Li3Pt (space group Fm-3m) by r2SCAN => atomic volume 13.7 Å3/atom
GaCrO3 (space group R-3) by HSE06 => calculated minimum direct energy gap 5.12 eV
cubic perovskite BaZrO₃ by r2SCAN => atomic volume 14.9 Å3/atom [expt.: volume = 14.73 Å³/atom (diffraction)]
bismuth iron gallium oxide Bi₂FeGaO₆ (space group P1, #1) by r2SCAN+U => ρ_calc 7.95 g/cm3, energy relative to competing phases 20 meV per atom
Bi₃SbTe₆ (space group R3m, #160) by the study of doping limits (r2SCAN+rVV10, against HSE06's band edges) => p-type doping limit above the VBM -0.18 eV, n-type Fermi-level pinning position below the conduction band edge 0.06 eV
zirconium titanium germanide Zr₂Ti₃Ge₄ (space group Pnma, #62) by r2SCAN => formation energy from the elements -0.89 eV atom⁻¹
MnCuZn6 (space group P4/mmm) by r2SCAN => maximum on-site magnetic moment 3.58 μ_B, spontaneous magnetization 0.37 T, modulus of the electron spin polarization P(EF) 22 %, E(lowest non-FM order) − E(FM) 30 meV per magnetic atom
SiAs₄S₈ (space group F4̄3m, #216), (210) surface plane by r2SCAN+rVV10 => ionization potential (IP) 5.46 eV
zinc beryllium selenide Zn₃BeSe₄ (space group P4̄3m, #215), Se-site Sb by the study of a defect (r2SCAN, against HSE06's band edges, with one trapped carrier's self-interaction removed) => mid-gap defect formation energy in the most favourable chemical-potential limit 1.06 eV
yttrium aluminum ruthenium oxide Y₁₁Al₂₀RuO₄₈ (space group F222, #22) by r2SCAN => K0 185 GPa
Tl2Cu2SnTe4 (space group Ibam), (110) surface by r2SCAN+rVV10 => vacuum work function 4.68 eV
ZrCuSiAs (space group P4/nmm, #129) by r2SCAN => calculated band gap Eg 0.00 eV
ordered Mg₀.₂₅Cd₀.₇₅O (space group P4̄3m, #215), interstitial Zn atom by a hydrogen-like model (on r2SCAN's band mass) (remark: a hydrogen-like estimate) => depth of the donor charge transition level from the CBM 0.03 eV, depth of the defect's deepest level from the nearer band edge 0.12 eV
intermetallic ThMg₁₅ (space group P6̄m2, #187), interstitial Co atom by r2SCAN => effective volume of one added cobalt atom 9.0 Å3, difference in total cell magnetic moment (with minus without one interstitial Co atom) 0.00 μ_B
Fe3Ir8 (space group C2/m), (112) surface by r2SCAN => surface energy per unit area 2.48 J m⁻²
hafnium zirconium selenide HfZr₂Se₆ (space group P3̄m1, #164) by HSE06+D3 (remark: relaxed again to a c axis 7% shorter than its try's) => bulk modulus K at the HSE06 level 43 GPa, G_HSE06 32 GPa, HSE06 Young's modulus 77 GPa
strontium gallium tin hydride SrGaSnH (space group P3m1, #156) by HSE06 => calculated minimum direct energy gap 1.28 eV
θ-Ni₂Si (space group P6₃/mmc, #194), (0001) surface plane, nonmagnetic calculation by r2SCAN => surface energy per unit area 1.93 J m⁻²
orthorhombic CaMnO₃ by r2SCAN+U+rVV10 => maximum on-site magnetic moment 2.53 μ_B, spontaneous magnetization 0.00 T, E(lowest non-FM order) − E(FM) -22 meV per magnetic atom [expt.: ordered moment = 2.75 μB (orthorhombic perovskite, for Mn)]
intermetallic U₂ScNi₉ (space group R3m, #160), (101̄4) surface plane by r2SCAN => surface energy per unit area 2.09 J m⁻²
GeNb2Te4 (space group P21/c) by r2SCAN+rVV10 => calculated minimum direct energy gap 0.33 eV
silver cadmium aluminum sulfide AgCdAlS₃ (space group Cm, #8) by r2SCAN+rVV10 => formation energy from the elements -0.83 eV atom⁻¹
ZrNbAl6 (space group P4/mmm) by r2SCAN => ρ_calc 4.33 g/cm3, energy relative to competing phases 22 meV per atom, crystal binding energy relative to isolated atoms 4.69 eV atom⁻¹, Fermi-level density of states 0.22 per eV per atom
Ga₂GeSe (space group I4̄2d, #122) by r2SCAN => calculated band gap Eg 0.81 eV
intermetallic Fe₁₃Ir₃ (space group P4/mmm, #123) by r2SCAN => elongation ratio of the Wulff shape 1, ECS flatness 1, Wulff-shape surface energy Σγ_hkl A_hkl/ΣA_hkl 2.625 J m⁻², 5 nm particle formation energy 0.118 eV atom⁻¹, Wadell sphericity of the Wulff polyhedron 0.98
thallium zirconium fluoride TlZrF₅ (space group P2₁/c, #14) by HSE06 => calculated band gap Eg 5.92 eV
Cu₈In₄Al₄SbTe₁₅ (space group P1, #1) by HSEsol => formation energy from the elements -0.40 eV atom⁻¹
strontium magnesium oxide SrMgO₂ (space group Pnma, #62) by HSE06 => calculated minimum direct energy gap 4.69 eV, calculated band-gap energy (incl. SOC) 4.69 eV
strontium scandium gallium oxide Sr₂ScGaO₅ (space group Ima2, #46) by r2SCAN => hole polaron level above the VBM 1.59 eV, self-trapping energy EST of a hole 0.45 eV, depth of the small hole polaron state localised on oxygen 1.59 eV
alpha-MnMoO4-type CrVO₄ by HSE06 => formation energy from the elements -2.38 eV atom⁻¹
cesium copper sulfide CsCu₃S₂ (space group C2/m, #12) by r2SCAN => formation energy from the elements -0.58 eV atom⁻¹
bismuth gallium oxide BiGaO₃ (space group Pnma, #62) by r2SCAN+U+rVV10 => calculated band gap Eg 3.37 eV